Simulation summary

compound, space group, system, method, remark, result, measured
ordered Sc0.5Al0.5N, Pna2_1, under an applied pressure of 9 GPa, LDA, -, theoretical VBM–CBM gap 1.6 eV, -
Al2SeS, P-6m2, -1.2% biaxial strain in the (0001) plane, PBE+D3(BJ), without LO-TO splitting, highest optical phonon frequency at Γ 492 cm-1, -
ordered Hf0.25Zr0.75O2, C2/c, -, PBE, doubtful, m_h* (harmonic average over directions) 1.737 m₀, -
sodium carbide, I4_1/acd, -, SevenNet-l3i5 (machine-learned potential), -, average volume per atom 18 Å³/atom, volume = 18.29 Å³/atom (diffraction)
ordered Mg0.5Zn0.5SiO3, R3, -, rigid-ion Morse (force field), -, c44 63.73 GPa; Poisson's ratio (Hill) 0.322; polycrystalline P-wave velocity 8.249 km s⁻¹; transverse acoustic velocity v_T in polycrystalline form 4.229 km s⁻¹; Debye temperature from elastic constants 674.0 K, -
ordered CuGa0.5Al0.5Te2, I-4, -0.5% biaxial strain parallel to (001), PET-OMat-S (machine-learned potential), -, average volume per atom 28 Å³/atom, -
CN2Ti3, P-3m1, -, GFN1-xTB (tight binding), -, softest optical mode frequency at q = 0 (negative if unstable) 122.2 cm-1, -
MgBi2O5 (magnesium bismuth oxide), Cmcm, under an applied pressure of 3 GPa, PBEsol, -, average DOS within approximately ±0.4 eV of the Fermi level 0.295 states/eV per atom, -
ZrSe2, P21/c, -, HSEsol, -, theoretical smallest valence-to-conduction band gap at the same k-point 1.378 eV, ZrSe2 (P-3m1): smallest direct gap = 1.61 eV
hexagonal-diamond Ge, P63/mmc, started as lonsdaleite, RPBE, doubtful, c44 34.64 GPa; Poisson's ratio (Hill) 0.188; calculated Vickers hardness (empirical relation) 6.540 GPa; polycrystalline P-wave velocity 4.784 km s⁻¹; transverse acoustic velocity v_T in polycrystalline form 2.967 km s⁻¹; Debye temperature from elastic constants 335.2 K, "Ge (Fd-3m): longitudinal speed of sound = 5400 m/s, or 5.4 km/s, transverse speed of sound = 3.1 km/s (293 K); Ge (diamond, Fd-3m): Poisson's ratio = 0.27 (300 K), Knoop hardness = 780 kgf/mm² (300 K), Debye temperature = 370 K"
V2NbC3, P-3m1, -, MACE-MPA-0 (machine-learned potential), without LO-TO splitting, highest optical phonon frequency at Γ 623 cm-1, -
gallium(III) nitride, -, under an applied pressure of 8 GPa, HSE06@PBE, -, theoretical smallest valence-to-conduction band gap at the same k-point 3.530 eV, GaN (P63mc) at ambient pressure: band gap = 3.3 eV (298 K)